Calculated properties

Ta$_3$W$_5$ (space group Im-3m, No. 229) was studied in r2SCAN meta-GGA, where its ρ(300 K) equals 4.2 μΩ·cm. ordered Hf$_{0.5}$Zr$_{0.5}$GeAs (space group P4mm, No. 99) was studied in r2SCAN meta-GGA, where its volume equals 18.7 Å³ per atom. Within DFT-LDA, ordered Sn$_{0.4}$Ge$_{0.6}$Se$_{0.2}$Te$_{0.8}$ (space group R3m, No. 160) (remark: doubtful: it includes the strain energy of another functional's geometry) is found to have a formation energy of -0.18 eV/atom. Within HSE06 hybrid DFT, SrMg$_3$SnN$_4$ (space group Cm, No. 8) (+1.5% biaxial strain in the (001) plane) is found to have a cell length a of 12.25 angstrom, a b lattice parameter of 3.495 angstrom, a c of 8.538 angstrom, a density of 4.337 g/cm³, a mean nearest-neighbour (NN) spacing of 2.127 angstrom and a minimum first-shell distance around Sr of 2.741 angstrom. Nb$_2$Cr$_3$Co (space group R-3m, No. 166) was studied in r2SCAN meta-GGA, where its elastic constant C$_{33}$ equals 386.7 GPa, its elastic constant C$_{44}$ equals 59.40 GPa, its Hill-averaged Poisson ratio equals 0.372, its longitudinal wave velocity of the polycrystalline aggregate equals 6.325 km/s, its S-wave velocity of the polycrystalline material equals 2.852 km/s and its Debye temperature derived from elastic moduli equals 403.3 K. Within PET-OMat-S (machine-learned potential), SnGe$_2$C (space group R3m, No. 160) (remark: without LO-TO splitting) is found to have a highest optical phonon frequency at Γ of 570 cm^-1. NiAs-type RhBi was studied in BEEF-vdW, where its wavenumber of the lowest-lying optical phonon at the Brillouin zone centre (negative if imaginary) equals 92.00 cm^-1. Within SG4, Na$_2$LiTaSSe$_3$ (space group Cm, No. 8) (remark: doubtful) is found to have a hole eff. mass (directional harmonic avg.) of 3.446 m0. Co$_3$PtSi$_8$ (space group Pm-3m, No. 221) was studied in DFT (PBEsol) (remark: doubtful), where its ΔE$_{mix}$ vs. Fm-3m CoSi$_2$ and Fm-3m PtSi$_2$ equals 6.122 meV/atom. Within SevenNet-0 (machine-learned potential), TiAuZn$_4$ (space group P6/mmm, No. 191) is found to have a wavenumber of the lowest-lying optical phonon at the Brillouin zone centre (negative if imaginary) of 60.14 cm^-1. Within DFT (PBEsol), Al$_3$NP$_2$ (space group P-4m2, No. 115) (+1.5% uniaxial strain along [001]) is found to have a volume of 16.5 Å³ per atom. Within DFT (PBEsol), Al$_3$P$_2$As (space group P3m1, No. 156) (-0.75% uniaxial strain along [1-100]) is found to have a volume of 21.2 Å³ per atom. YbCo$_2$ (space group I4$_1$/amd, No. 141) was studied in HISS, where its calculated bandgap energy equals 0.00 eV. Fr2CuAgS3O (space group Cm) was studied in HSE06 hybrid DFT, where its mean O–neighbor distance (2 nearest neighbors) equals 1.960 angstrom and its mean S–neighbor distance (2 nearest neighbors) equals 2.264 angstrom. Ti3S3Se2Te (space group R3) (+3.6% uniaxial strain along [0001], other dimensions held) was studied in AM05, where its DOS within ~0.2 eV of E$_F$ equals 0.350 states/eV per atom. Within SevenNet-l3i5 (machine-learned potential), ordered Mg$_{0.5}$Zn$_{0.25}$Cd$_{0.25}$Te (space group Pm, No. 6) (-2.4% biaxial strain in the (001) plane) is found to have a volume of 33.0 Å³ per atom. Within MACE-MPA-0+D3(BJ) (machine-learned potential), BaZnPH (space group P3m1, No. 156) is found to have a VRH shear modulus G of 36.08 GPa, a polycrystalline Young's modulus (Hill) of 89.61 GPa, an elastic constant C$_{11}$ of 120.1 GPa, an elastic constant C$_{12}$ of 46.75 GPa, an elastic constant C$_{13}$ of 31.43 GPa and an elastic constant C$_{33}$ of 77.91 GPa. Within r2SCAN meta-GGA, FeGa$_2$ (space group Fm-3m, No. 225) (remark: not the ground state; doubtful) is found to have a formation energy of 0.28 eV/atom. MgSnO$_3$ (space group R3c, No. 161) was studied in HSE06+BSE, where its refractive index at λ = 589 nm from the Bethe–Salpeter equation equals 2.014. Within AM05, HfPt4 (space group I4/m) (on the lattice of VPt4) is found to have a calculated bandgap energy of 0.00 eV. hexagonal La$_2$O$_3$ (+2% uniaxial strain along [1-100]) was studied in r2SCAN meta-GGA, where its wavenumber of the lowest-lying optical phonon at the Brillouin zone centre (negative if imaginary) equals 101.0 cm^-1, its κ$_l$,avg (300 K) equals 3.624 W/(m·K), its κ$_L$ perpendicular to c at 300 K equals 3.697 W/(m·K), its lattice thermal conductivity κ$_L$ along c at 300 K equals 3.478 W/(m·K) and its average lattice thermal conductivity of the isotopically pure crystal at 300 K equals 3.625 W/(m·K). Within DD-RSH-CAM+SOC, Sr$_2$GaNbO$_6$ (space group I4/m, No. 87) is found to have a calculated bandgap energy of 6.31 eV. In experiments on Sr2GaNbO6 (I4/m), the band gap is 3.8 eV (powder, diffuse reflectance). ordered Ta$_{1.5}$Nb$_{0.5}$VC$_3$ (space group P4mm, No. 99) was studied in PET-OMat-S (machine-learned potential), where its incompressibility equals 300 GPa. InAlO$_3$ (space group R3c, No. 161) was studied in PET-OMAD-S (machine-learned potential), where its elastic constant C$_{44}$ equals 88.87 GPa, its Hill-averaged Poisson ratio equals 0.269, its longitudinal wave velocity of the polycrystalline aggregate equals 6.979 km/s, its S-wave velocity of the polycrystalline material equals 3.924 km/s and its Debye temperature derived from elastic moduli equals 599.1 K. Ca$_3$PbS$_4$ (space group P4/mmm, No. 123) (at 8 GPa) was studied in r2SCAN meta-GGA, where its volume equals 21.7 Å³ per atom. B3 ZnO (-2.4% uniaxial strain along [001]) was studied in DFT (PBEsol), where its E$_{strain}$ equals 1.155 meV/atom and its uniaxial stress (tension positive) equals -1.205 GPa. Al$_7$P$_2$AsSb$_4$ (space group R3m, No. 160) was studied in PET-OMAD-S (machine-learned potential), where its wavenumber of the lowest-lying optical phonon at the Brillouin zone centre (negative if imaginary) equals 31.47 cm^-1, its κ$_l$,avg (300 K) equals 20.29 W/(m·K), its κ$_L$ perpendicular to c at 300 K equals 21.94 W/(m·K), its lattice thermal conductivity κ$_L$ along c at 300 K equals 16.99 W/(m·K) and its average lattice thermal conductivity of the isotopically pure crystal at 300 K equals 20.52 W/(m·K). Within WC, CdCo3O4 (space group R-3m) (remark: not the ground state) is found to have a formation energy of -0.81 eV/atom. Within HSE06 hybrid DFT, Cs2AgTlCl2F4 (space group I4/mmm) is found to have a calculated bandgap energy of 2.09 eV. Within DFT (PBEsol), CoAl$_3$ (space group Cmcm, No. 63) is found to have a calculated bandgap energy of 0.00 eV. Within r2SCAN+rVV10, ordered Cd$_{0.4}$Hg$_{0.6}$S$_{0.6}$Se$_{0.4}$ (space group Imm2, No. 44) is found to have a volume of 26.7 Å³ per atom. Within HSE06+D3(BJ), ordered Hf$_{0.5}$Ti$_{0.5}$S$_3$ (space group Pm, No. 6) is found to have a formation energy of -1.39 eV/atom.